Calculated properties

tungsten chromium boride WCrB (Pnma, orthorhombic); r²SCAN+rVV10; heat of formation: -0.3 eV/atom
BaY2S3 (P-3m1), Br substituting for S (next to 3 Ba and 3 Y), 8.33% Br; PBEsol; DOS near EF (about ±0.4 eV): 0.385 states/eV per atom
intermetallic Hf2Zr4FeSn2 (Amm2, orthorhombic); HSE06; DOS near EF (about ±0.4 eV): 0.659 states/eV per atom; energy relative to the composition-weighted average of Zr6FeSn2 and Hf6FeSn2 in their P-62m forms: 19.60 meV per atom
gallium iodide GaI2 (C2, monoclinic), neutral iodine vacancy (site 2 of 2), periodic cell with 48 atoms; HSE06; calculated largest energy gap near the Fermi level: 1.422 eV; calculated HOMO-LUMO gap: 1.422 eV; cell spin magnetic moment: 1 μB; highest spin moment of any atom: 0.299 μB
intermetallic Ti2Co2Cu (P4/mbm, tetragonal); PET-OMat-S (machine-learned potential); K0: 153 GPa
ordered ZnS0.75Se0.25 (P63mc, hexagonal), bromine-on-selenium substitution, 1 out of 6; r2SCAN; ΔE_sub: 2.0 eV
copper rhodium oxide CuRh2O4 (Fd-3m, cubic); vdW-DF; DOS near EF (about ±0.4 eV): 0.893 states/eV per atom; spin polarization ratio near the Fermi energy: -15.35 %; highest spin moment of any atom: 0.207 μB [measured: CuRh2O4 (I41/amd): ordered moment 0.56 μB (for Cu, reduced by quantum fluctuations, at 4 K, by neutron diffraction, on a powder)]
GePtS (Pca21, orthorhombic); HSE06; calculated direct gap Eg,dir: 1.976 eV
(110)-oriented intermetallic LaYAl2 surface (P4/mmm, tetragonal), film thickness 20.6 Å; r²SCAN+rVV10; DOS near EF (about ±0.2 eV): 0.461 states/eV per atom
intermetallic VPd9Sn2 (P4/mmm, tetragonal), silicon-on-tin substitution, 1 out of 4; MS-PBEl; DOS near EF (about ±0.4 eV): 0.529 states/eV per atom; spin polarization ratio near the Fermi energy: 24.01 %; highest spin moment of any atom: 1.505 μB
cesium rubidium silver arsenide CsRb2Ag3As2 (R-3m, rhombohedral); HSE06; cell volume per atom: 32 Å^3/atom
Fe3Ga, (10-10) film, about 13 Å thick, with Ni for the outermost Fe; HSEsol (remark: doubtful); work function: 4.8 eV